compound; space group; case; functional; volume [Å³ per atom]; experimental value
anticotunnite lithium oxide; -; at 4 GPa; r2SCAN; 7.2; Li2O (Fm-3m) at ambient pressure: volume 8.22 Å³/atom (diffraction)
LiLa2AuO2S2; P-4m2; -; HSE12s; 17.9; -
VO2; Cmcm; +1.5% biaxial strain in the (001) plane; PBEsol; 11.7; unstrained VO2 (P21/c): volume 9.84 Å³/atom (diffraction)
TiFe4Al8; I4/mmm, tetragonal; at 5 GPa; MACE-MPA-0 (machine-learned potential); 13.3; -
GdY2Ag3In3; Amm2, orthorhombic; +0.5% isotropic strain within the (001) plane; PBEsol; 22.7; -
BaSnF6 (barium hexafluorostannate); Fm-3m, cubic; +0.8% isotropic strain within the (111) plane; PET-MAD-S 1.6+D3(BJ) (machine-learned potential); 23.9; -
Sc3SiS2; Immm, orthorhombic; +0.5% isotropic strain within the (001) plane; r2SCAN+D3(BJ); 18.5; -
CuSnAs; R-3m, rhombohedral; -; r2SCAN+rVV10; 20.5; -
AuGe4; P3_121, trigonal; -; r2SCAN; 19.7; -
Ga2In5As2Sb5; R3m, rhombohedral; -; PET-OMat-S (machine-learned potential); 32.7; -
SrZnF4; Cmcm, orthorhombic; -; r2SCAN; 14.1; SrZnF4 (I41/a): volume 14.42 Å³/atom (diffraction)
Y2C3N6; C2/m, monoclinic; +2% strain applied along the [010] axis; SevenNet-l3i5 (machine-learned potential); 13.2; -
C6H14N8NiO2; P2_1/c, monoclinic; at 4 GPa; rVV10; 7.6; C6H14N8NiO2 (P21/c) at ambient pressure: volume 8.97 Å³/atom (100 K, diffraction)
Zr4Rh4SbAs3; P-43m; -2.25% uniaxial strain along [001]; PET-OMAD-S (machine-learned potential); 18.7; -
Ge3Si4C3; Cm, monoclinic; -; GFN1-xTB (tight binding); 15.5; -
PbSnO3 (lead metastannate); R-3, rhombohedral; +1.5% strain applied along the [1-100] axis; PBEsol; 16.4; unstrained PbSnO3 (Fd-3m): volume 15.39 Å³/atom (diffraction)